First-principles data

When TiPbO₂ in P2/m is calculated with r2SCAN+U+rVV10, the volume is 15 Å3/atom. When TiNiTe₂ in Pmna is calculated with r2SCAN+rVV10, the volume is 23 Å3/atom. We ran r2SCAN on Cu₂Ca₂Te₃ in Pnma and found that its total magnetic moment per atom is 0.0 μB per atom. We ran r2SCAN+rVV10 on ZnScInSe4 in C2/c and found that its E_f is -1.1 eV atom⁻¹. We ran HSE06 on YScO3 in Pnma and found that its calculated direct gap Eg^dir is 6.33 eV. When Cu₃Ni₂Fe₃ in P4/mmm (double counting: fixed, bands: r2scan, kelvin: 600) is calculated with r2SCAN+DMFT at 600 K with a fixed double counting, paramagnetic, the calculated paramagnetic-phase band gap from dynamical mean-field theory is 0.0 eV. When MgCoSb2 in Pbcn is calculated with a learned potential, on a structure that the potential relaxed and DFT didn't, the volume of the MLFF-optimized structure without DFT optimization is 20.27 Å3/atom, the MLIP formation energy (MLIP-relaxed structure, no DFT relaxation) is -0.132 eV atom⁻¹ and the ML-potential decomposition energy (negative if stable, structure relaxed by the potential and not by DFT) is 201 meV/atom. When Hf₃LaAs₄ in R3̄m is calculated with r2SCAN+rVV10, the volume is 22 Å3/atom. When Mg3IrO6 in R-3 is calculated with r2SCAN, the mass density is 5.75 g cm⁻³, the energy above the lowest-energy combination of other phases is 28 meV/atom and the cohesive energy per atom is 5.00 eV atom⁻¹. We ran r2SCAN on TaAl₂O₅ in P1 and found that its mass density is 6.73 g cm⁻³, its energy above the lowest-energy combination of other phases is 62 meV/atom and its cohesive energy per atom is 6.77 eV atom⁻¹. We ran r2SCAN on Ba4CuInBi4 in Pna21 and found that its total magnetic moment per atom is 0.0 μB per atom. When InCsSiO₄ in R3 is calculated with r2SCANh, the total magnetic moment per atom is 0.0 μB per atom. When BaZnPtTe3 in P4/nmm is calculated with r2SCAN, the total magnetic moment per atom is 0.0 μB per atom. We ran r2SCAN+U on VIn₂FeO₆ in Pca2₁ and found that its total magnetic moment per atom is 0.2 μB per atom. We ran r2SCAN+rVV10 on Cu₃NiCo₂As₃ in C2/m and found that its E_f is -0.1 eV atom⁻¹. We ran r2SCAN on IrRh₂V in P4/mmm and found that its total magnetic moment per atom is 0.0 μB per atom. When TcMo₄WC₆ in P6̄2m is calculated with r2SCAN, the mass density is 9.96 g cm⁻³, the cohesive energy per atom is 7.01 eV atom⁻¹ and the total DOS at the Fermi energy is 0.167 per eV per atom. We ran r2SCAN on tetragonal cesium azide (112) and found that its ionization potential (IP) is 4.6 eV. We ran r2SCAN on PbTi₂ (213̄0) in P6₃/mmc and found that its surface energy γ is 1.3 J/m^2. We ran r2SCAN on CoGe₇ in P3̄m1 and found that its mass density is 5.99 g cm⁻³, its energy above the lowest-energy combination of other phases is 32 meV/atom, its cohesive energy per atom is 3.98 eV atom⁻¹ and its total DOS at the Fermi energy is 0.16 per eV per atom. Measurements on V2O5 (Pmmn) find a volume of 12.80 Å³/atom (292 K, diffraction). When vanadium pentoxide (V₂O₅) in I4̄2d is calculated with r2SCAN+rVV10, the volume is 13 Å3/atom. We ran r2SCAN+U on Ni2SnO4 in Fd-3m and found that its energy lowering from the most stable collinear to a spiral spin structure is 0.4 meV per magnetic atom. When WMn5Al2 in P4/mmm is calculated with r2SCAN, the largest atomic magnetic moment is 3.80 Bohr magnetons, the magnetization is 0.00 T, the magnitude of the spin polarization at the Fermi level is 0.00 % and the energy gain of the FM state over the most stable alternative spin configuration is -117 meV per magnetic atom. We ran r2SCAN+DMFT at 600 K with a fixed double counting, paramagnetic on Fe₂Nb in Fd3̄m (double counting: fixed, bands: r2scan, kelvin: 600) and found that its calculated paramagnetic-phase band gap from dynamical mean-field theory is 0.0 eV, its maximum persistent local magnetic moment along one axis in the paramagnetic state (DMFT) is 0.66 Bohr magnetons and its largest DMFT instantaneous local moment m_inst along the spin quantisation axis is 1.93 Bohr magnetons.